γ-CuI in F-43m by DD-RSH-CAM with spin-orbit coupling → theoretical electronic band gap 3.61 eV [measured: band gap = 2.95 eV]
zinc-blende MgSe by DD-RSH-CAM with spin-orbit coupling → theoretical electronic band gap 4.48 eV [measured: band gap = 4.05 eV (zinc blende, 300 K)]
Tl$_{3}$CdSbO$_{4}$ in P-1 by HSE06 → theoretical electronic band gap 1.44 eV
BaHg in Pm-3m by r2SCAN → theoretical electronic band gap 0.00 eV [measured: band gap = 0 eV (CsCl type, a metal, no gap)]
Li3AlTiO5 in Pna21, start: r²SCAN by GW (G₀W₀@r²SCAN) → theoretical electronic band gap 7.92 eV
KLiGeF$_{6}$ in F-43m by r2SCAN → theoretical electronic band gap 7.23 eV
pyrochlore Lu$_{2}$V$_{2}$O$_{7}$ in Fd-3m by r2SCAN → theoretical electronic band gap 0.00 eV
RaHfN$_{2}$ in P4/nmm by DD-r²SCANH with spin-orbit coupling → theoretical electronic band gap 2.33 eV
K$_{2}$ZrF$_{6}$ in C2/c by HSE06 → theoretical electronic band gap 8.00 eV
CaHg$_{2}$I$_{2}$ in P-3m1 by DD-RSH-CAM with spin-orbit coupling → theoretical electronic band gap 2.29 eV
MgC$_{2}$ in P4$_{2}$/mnm by evGW0 → theoretical electronic band gap 4.80 eV
PaCo$_{2}$Ga$_{2}$ in I4/mmm by r2SCAN → theoretical electronic band gap 0.00 eV